First-principles data

According to r²SCAN0, B2 IrAl (space group Pm-3m) has a V/N of 13.1 Å3/atom. At the PBE+D3 level, monoclinic Ga₂SrO₄ (space group No. 14) shows a V/N of 14.5 Å3/atom. In the lab, it shows a volume of 14.42 Å³/atom (diffraction). At the DFT (r2SCAN) level, chalcopyrite SnZnAs₂ (space group No. 122) shows a V/N of 25.3 Å3/atom. As measured, SnZnAs2 (I-42d) has a volume of 25.04 Å³/atom (diffraction). At the PET-MAD (a learned potential that was trained on r²SCAN), at its own relaxed structure and not DFT's level, AlB2-type ZrB₂ shows a V/N of 10.3 Å3/atom. As measured, it has a volume of 10.18 Å³/atom (diffraction). According to BLYP, Mn2Mo3O8 (space group P63mc) has a V/N of 12.0 Å3/atom. As measured, it has a volume of 11.48 Å³/atom (293 K, diffraction). At the vdW-DF3-opt2 level, Ni3B (space group Pnma) shows a V/N of 9.3 Å3/atom. As measured, it has a volume of 9.48 Å³/atom (293 K, diffraction). According to MACE-MPA-0 (a learned potential that was trained on PBE), at its own relaxed structure and not DFT's, tetragonal LaC₂ has a V/N of 17.2 Å3/atom. As measured, it has a volume of 16.95 Å³/atom (diffraction). At the vdW-DF3-opt2 level, tetragonal ThOSe (space group No. 129) shows a V/N of 19.0 Å3/atom. Experimentally, ThOSe (P4/nmm) has a volume of 18.88 Å³/atom (100 K, diffraction). According to LAK, cubic RuSe₂ has a V/N of 18.7 Å3/atom. As measured, it has a volume of 17.42 Å³/atom (diffraction). At the DFT-PBE level, cubic V₂FeO₄ (space group No. 227) shows a V/N of 10.6 Å3/atom. Experimentally, it has a volume of 10.79 Å³/atom (diffraction). According to DFT-PBE, Ti3GeC2 (space group P63/mmc) has a V/N of 12.4 Å3/atom. At the rVV10 level, orthorhombic PdSe₂ shows a V/N of 22.4 Å3/atom. Experiment gives it a volume of 21.20 Å³/atom (diffraction). At the MS2 level, 2H-SnS₂ (space group No. 164) shows a V/N of 25.4 Å3/atom. At the optB88-vdW level, cubic ZrCaO₃ shows a V/N of 14.0 Å3/atom. Measurements on ZrCaO3 (Pm-3m) find a volume of 12.99 Å³/atom (diffraction). According to PBE0, orthorhombic NaB₁₅ (space group No. 74) has a V/N of 7.8 Å3/atom. Experimentally, it has a volume of 7.92 Å³/atom (diffraction). According to revPBE+D3, full-Heusler VRu₂Si has a V/N of 12.4 Å3/atom. At the HSE06+D3 level, MoPt (space group Pmma) shows a V/N of 14.4 Å3/atom. According to vdW-DF-cx, fcc Ir (space group Fm-3m) has a V/N of 14.1 Å3/atom. Experimentally, Ir (Fm-3m) has a volume of 14.15 Å³/atom (diffraction). According to BEEF-vdW, trigonal CaI₂ (space group No. 164) has a V/N of 44.9 Å3/atom. According to revTPSS, monoclinic NiP₂ has a V/N of 14.1 Å3/atom. Experimentally, it has a volume of 14.50 Å³/atom (diffraction). According to DFT (r2SCAN), orthorhombic Ni₃Nb (space group No. 59) has a V/N of 12.0 Å3/atom. Measurements on Ni3Nb (Pmmn) find a volume of 12.44 Å³/atom (diffraction). At the DFT (r2SCAN) level, Heusler AlZrPd₂ shows a V/N of 16.6 Å3/atom. According to PBE+D3, zinc-blende CdSe (space group No. 216) has a V/N of 28.5 Å3/atom. In experiments on CdSe (P63mc), the volume is 28.05 Å³/atom (diffraction). According to BLYP, alpha-MnS (space group No. 225) has a V/N of 18.0 Å3/atom. When it is measured, the volume is 17.82 Å³/atom (diffraction). According to SCAN, RhGe (space group Pnma) has a V/N of 14.8 Å3/atom. Experiment gives it a volume of 15.01 Å³/atom (diffraction). According to LAK, tetragonal CoLaGe₃ (space group No. 107) has a V/N of 19.3 Å3/atom. In the lab, it shows a volume of 18.67 Å³/atom (diffraction). According to HSEsol, orthorhombic LiCsSO₄ (space group No. 62) has a V/N of 15.8 Å3/atom. Experiment gives LiCsSO4 (Pnma) a volume of 16.25 Å³/atom (diffraction). According to DFT (LDA), Zn3In2S6 (space group P3m1) has a V/N of 20.4 Å3/atom. As measured, it has a volume of 22.29 Å³/atom (diffraction). At the DFT (r2SCAN) level, sillenite-type TiBi₁₂O₂₀ shows a V/N of 16.2 Å3/atom. Measurements on it find a volume of 16.09 Å³/atom (293 K, diffraction). According to DFT-PBE, A15 V₃Ge has a V/N of 13.5 Å3/atom. As measured, it has a volume of 13.48 Å³/atom (diffraction). According to optB88-vdW, orthorhombic Ba₂SiO₄ has a V/N of 16.0 Å3/atom. Measurements on it find a volume of 15.84 Å³/atom (diffraction). At the AM05 level, defect chalcopyrite HgGa2S4 (space group I-4) shows a V/N of 22.7 Å3/atom. In experiments on it, the volume is 22.21 Å³/atom (diffraction).